Simulation summary

We ran PBEsol on PbVS2 (P63/mmc) (-2% isotropic strain within the (11-20) plane) (remark: doubtful) and found that its mean density of states in a window of roughly ±0.2 eV centred on EF is 0.302 states/eV per atom.
We ran PBE on WV2RuO10 (Pmn21) (+3% isotropic strain within the (001) plane) and found that its mean atomic volume is 16 Å³/atom.
When CuBaF4 (Cmc21) is calculated with PBEsol, the maximum first-shell Cu–neighbour separation r_max is 2.159 Å.
When Ge3C (P-3m1) is calculated with LDA, the E_form is 1.0 eV/atom.
When Mn2TbBaO5 (P4/nmm) is calculated with PBE+U, the E_form is -2.8 eV/atom.
When NiPt4Si5 (P3m1) is calculated with PBE, the mean atomic volume is 16 Å³/atom.
When Al6As5Sb (P3m1) (-0.5% biaxial strain in the (0001) plane) is calculated with PBE, the calculated band-gap energy is 0.6 eV.
When NiCo3Si4 (R3) (+1.5% isotropic strain within the (0001) plane) is calculated with PET-OMat-S (machine-learned potential), the mean atomic volume is 11 Å³/atom.
We ran r2SCAN on B13C2 (R-3m) (+1.5% isotropic strain within the (10-10) plane) and found that its mean atomic volume is 8 Å³/atom.
When Mo3NbN4 (C2/m) is calculated with PBE (remark: doubtful: it includes the strain energy of another functional's geometry), the E_form is -0.5 eV/atom.
When an atomically thin sheet of PbFI (under an in-plane biaxial strain of +1.5%) is calculated with PBEsol, the electron affinity χ is 4.3 eV.
We ran PBEsol on AlZnScO4 (R3m) (-2.4% isotropic strain within the (0001) plane) and found that its E_strain is 12.94 meV per atom and its average in-plane stress (tensile positive) is -8.388 GPa.
When ordered In0.25Al0.75Sb (Amm2) (+1% uniaxial deformation along [001]) is calculated with PBE, the calculated lowest direct bandgap is 0.627 eV.
We ran HSE06 on PdS (P42/mmc) and found that its calculated band-gap energy is 1.0 eV. Measurements on PdS (P42/m) find a band gap of 1.6 eV.
When AlN (F-43m) is calculated with PBE, the static relative permittivity is 8. Experiment gives AlN (F-43m) a static permittivity of 8.07 (film, from the ellipsometric dielectric function).
When Pb3Ga7Mn2 (C2/c) is calculated with PBE, the E_form is 0.1 eV/atom.
When trititanium pentoxide (C2/m) (-1% isotropic strain within the (100) plane) is calculated with GFN1-xTB (tight binding), the mean density of states in a window of roughly ±0.4 eV centred on EF is 0.841 states/eV per atom, the E_strain is 0.925 meV per atom and the average in-plane stress (tensile positive) is -2.236 GPa.
When Mo2WTaP4 (Pmm2) is calculated with PBE, the compression modulus is 219 GPa.
We ran PBEsol on PdNi (P-6m2) and found that its mean atomic volume is 13 Å³/atom.
When ZnGeAl (P4mm) (in the unit cell of ZnLiAl) is calculated with PBEsol (remark: doubtful), the mean density of states in a window of roughly ±0.2 eV centred on EF is 0.378 states/eV per atom and the average Fermi velocity is 10.46 10⁵ m/s.
We ran PBEsol on MoWO6 (P4/mmm) (+1.5% biaxial strain in the (001) plane) and found that its mean atomic volume is 14 Å³/atom.
We ran WC on Nb3Ta2TiN6 (Cm) (sheared by +6.75% between the [001] and [010] axes) and found that its mean density of states in a window of roughly ±0.4 eV centred on EF is 0.365 states/eV per atom.
When Ni2PBr (R3m) is calculated with SevenNet-l3i5 (machine-learned potential) (remark: doubtful: it relaxed to a cell whose proportions differ from the given one's by over 8%), the E_form is -0.1 eV/atom.
We ran PBEsol on Ni2Co2RuSi10 (I4mm) and found that its mean atomic volume is 13 Å³/atom.